Calculated properties

- orthorhombic dinickel germanide: DFT (PBE) density 8.783 g/cm³, mean distance to the nearest neighbour 2.390 Å, lattice constant a 5.156 Å, lattice constant b 3.830 Å, lattice constant c 7.277 Å, mean distance from the Ni site to its 13 nearest neighbours 2.624 Å
- RuVHf2 (space group P4/mmm, tetragonal): DFT (PBEsol) density 12.62 g/cm³, mean distance to the nearest neighbour 2.781 Å, lattice constant a 3.185 Å, lattice constant c 6.602 Å, mean distance from the Ru site to its 8 nearest neighbours 2.770 Å
- zinc-blende aluminum antimonide: DFT (PBE) density 4.101 g/cm³, mean distance to the nearest neighbour 2.694 Å, lattice constant a 6.222 Å, mean distance from the Sb site to its 4 nearest neighbours 2.694 Å; vs experiment: density 4.26 g/cm³ (300 K), a = 6.135 Å (zinc blende)
- SnZn2Cd (space group F-43m, cubic): DFT (PBEsol) density 7.582 g/cm³, mean distance to the nearest neighbour 2.953 Å, lattice constant a 6.819 Å, mean distance from the Cd site to its 8 nearest neighbours 2.953 Å
- PtCoPd2Ge4 (space group Pm, monoclinic): DFT (PBEsol) density 10.42 g/cm³, mean distance to the nearest neighbour 2.419 Å, lattice constant a 5.607 Å, lattice constant b 3.522 Å, lattice constant c 6.109 Å, β of the conventional cell 90.16 °
- orthorhombic germanium monosulfide: rVV10 density 3.912 g/cm³, mean distance to the nearest neighbour 2.486 Å, lattice constant a 10.80 Å, lattice constant b 3.725 Å, lattice constant c 4.418 Å, shortest distance from Ge to another atom 2.486 Å; vs experiment: density 4.24 g/cm³ (orthorhombic, single crystal, calculated from X-ray cell), a = 10.44, b = 3.65, c = 4.3 Å (diffraction, on the paper's own axes)
- fcc indium: DFT (PBE) density 6.943 g/cm³, mean distance to the nearest neighbour 3.386 Å, lattice constant a 4.789 Å, shortest distance from In to another atom 3.386 Å; vs experiment: In (A6, I4/mmm): density 7.31 g/cm³ (298 K)
- GaInTe3 (space group Cm, monoclinic): DFT (LDA) density 6.364 g/cm³, mean distance to the nearest neighbour 2.733 Å, lattice constant a 17.26 Å, lattice constant b 4.245 Å, lattice constant c 8.289 Å, β of the conventional cell 102.8 °
- Zr3SrBa2O9 (space group P4/mmm, tetragonal): DFT (PBEsol) density 5.947 g/cm³, mean distance to the nearest neighbour 2.250 Å, lattice constant a 4.172 Å, lattice constant c 12.51 Å, mean distance from the Zr site to its 6 nearest neighbours 2.086 Å
- PdCl2 (palladium chloride) (space group C2/m, monoclinic): rev-vdW-DF2 density 4.234 g/cm³, mean distance to the nearest neighbour 2.322 Å, lattice constant a 6.867 Å, lattice constant b 3.386 Å, lattice constant c 6.424 Å, β of the conventional cell 111.4 °; vs experiment: PdCl2 (rhombic, Pnnm): density 4 g/cm³
- MgSn2O3 (space group Cmm2, orthorhombic): PBE+D3(BJ) density 5.016 g/cm³, mean distance to the nearest neighbour 2.073 Å, lattice constant a 5.419 Å, lattice constant c 4.657 Å, mean distance from the Mg site to its 4 nearest neighbours 2.003 Å
- AuPtGe2 (space group Pnnm, orthorhombic): DFT (PBEsol) density 12.46 g/cm³, mean distance to the nearest neighbour 2.594 Å, lattice constant a 5.558 Å, lattice constant b 6.672 Å, lattice constant c 3.862 Å, mean distance from the Au site to its 8 nearest neighbours 2.671 Å
- Bi2Pt2Te5 (space group P-3m1, trigonal): rev-vdW-DF2 density 9.689 g/cm³, mean distance to the nearest neighbour 2.877 Å, lattice constant a 4.072 Å, lattice constant c 17.26 Å, mean distance from the Pt site to its 3 nearest neighbours 2.706 Å
- NbFeS4 (space group P-6m2, hexagonal): PBE+D3(BJ) density 4.482 g/cm³, mean distance to the nearest neighbour 2.365 Å, lattice constant a 3.229 Å, lattice constant c 11.36 Å, mean distance from the Nb site to its 6 nearest neighbours 2.451 Å
- CdLi (space group Pm-3m, cubic): DFT (PBEsol) density 5.751 g/cm³, mean distance to the nearest neighbour 2.818 Å, lattice constant a 3.254 Å, mean distance from the Cd site to its 8 nearest neighbours 2.818 Å
- GaCu2ScO4 (space group P-3m1, trigonal): DFT (PBEsol) density 5.383 g/cm³, mean distance to the nearest neighbour 1.884 Å, lattice constant a 3.092 Å, lattice constant c 11.39 Å, mean distance from the Ga site to its 6 nearest neighbours 2.032 Å